DFT results

Compound; Symmetry; Case; observed; Method; Remark; Result
C2 Ca1 Co1 Cr1; I-4m2, #119; 120° spin spiral; -; rVV10; doubtful; max. atomic spin moment ms 0.170 μB
Mg1 Mn1 Se2; P-4m2, #115; under 6 GPa pressure; -; TPSSh; -; max. atomic spin moment ms 4.371 μB
Fe2 Te1; C2/m, #12; -; -; HSE; -; max. atomic spin moment ms 3.008 μB
Mo1 O6 Ta1 Ti1; P-31c, #163; uniaxially strained by +3% along [11-20], zero transverse strain; -; GGA-PBEsol; -; "max. atomic spin moment ms 2.159 μB; energy relative to the unstrained structure 11.20 meV atom⁻¹; uniaxial stress (tension positive) 11.12 GPa"
F6 Ga1 K1 Ni1; P312, #149; -; -; r²SCAN; -; "max. atomic spin moment ms 1.758 μB; median optical transition energy 15.08 eV"
Co1 Cs5 O2 Se1; P4/mmm, #123; -; -; DD-r2SCANH; -; max. atomic spin moment ms 1.959 μB
alpha-oxygen; C2/m, #12; +1% uniaxial strain parallel to [010]; -; BEEF-vdW; -; "max. atomic spin moment ms 0.821 μB; energy relative to the unstrained structure -0.155 meV atom⁻¹; uniaxial stress (tension positive) 0.069 GPa"
SrCrF4; I4/mcm; spins ferromagnetic; -; HSE; -; max. atomic spin moment ms 3.716 μB
Ag1 Cr4 Hg1 Se8; F-43m, #216; noncollinear tetrahedral spin configuration; -; GGA-PBEsol; -; "max. atomic spin moment ms 2.616 μB; total energy with respect to the solution started from parallel spins 92.12 meV per Cr atom; DOS within ~0.4 eV of EF 0.512 states/eV per atom"
F6 Mg1 Mn1 Rb2; P4/mmm, #123; biaxial ε∥ = +0.5%, (001) plane; -; PBEsol+U; not the ground state; max. atomic spin moment ms 4.683 μB
Br2 Cu1 H4 O4 Pb2; P4mm, #99; at the lattice parameters of H4Pb2CuO4Cl2; -; TASK; -; max. atomic spin moment ms 0.663 μB
Th3P4-type U3Sb4; -; -; ordered moment = 2.36 μB (Th3P4 type, for U, U5-6 sites, net moment along [001]); PBEsol+SOC; -; "max. atomic spin moment ms 1.657 μB; highest atom-resolved orbital moment mL in absolute value 2.628 μB"
C4H10Br2CuN10; P-1; at 2 GPa; -; HSE06+D3(BJ); -; max. atomic spin moment ms 0.666 μB
Cl7 Fe1 Te1; P1, #1; under 2 GPa pressure; -; r2SCAN+D3(BJ); -; max. atomic spin moment ms 3.853 μB
Ca1 Cu1 O2; Pmmn, #59; -; Ca1 Cu1 O2 (P4/mmm): ordered moment = 0.51 μB (for Cu); PBEsol+U; -; max. atomic spin moment ms 0.664 μB
neodymium zirconate (Nd2Zr2O7); C2/m, #12; at the lattice parameters of Gd2Zr2O7; unstrained Nd2Zr2O7 (cubic pyrochlore, Fd-3m): ordered moment = 0.8 μB (for Nd, powder neutron diffraction); GGA-PBEsol; -; max. atomic spin moment ms 2.809 μB
Al1 Mn1 Sn1; P4/nmm, #129; AFM ↑↓↑↓; -; GAM; -; max. atomic spin moment ms 3.367 μB
Cr1 Pt3 Te8; C2/m, #12; -; -; HSE; -; max. atomic spin moment ms 3.228 μB
Ag3 Ce1 Sb2; P-3m1, #164; -; -; r²SCAN; -; max. atomic spin moment ms 1.021 μB
Au1 Cs1 Te3 U1; Cmcm, #63; -; -; HSEsol; -; max. atomic spin moment ms 2.050 μB
Ba1 Co4 O8 Sr1; P-31m, #162; at the lattice parameters of BaSrFe4O8; -; r²SCAN; -; max. atomic spin moment ms 2.962 μB
Cr7 O12 Sr1; Im-3, #204; -; -; HSEsol; -; max. atomic spin moment ms 2.910 μB
In2VF6; C2/m; spins alternating (010) planes; -; GGA-PBEsol; -; "max. atomic spin moment ms 1.023 μB; relative energy vs. FM start 8.73 meV per V atom"
Ba1 Co1 F6; R-3m, #166; -; -; HSE; -; max. atomic spin moment ms 3.614 μB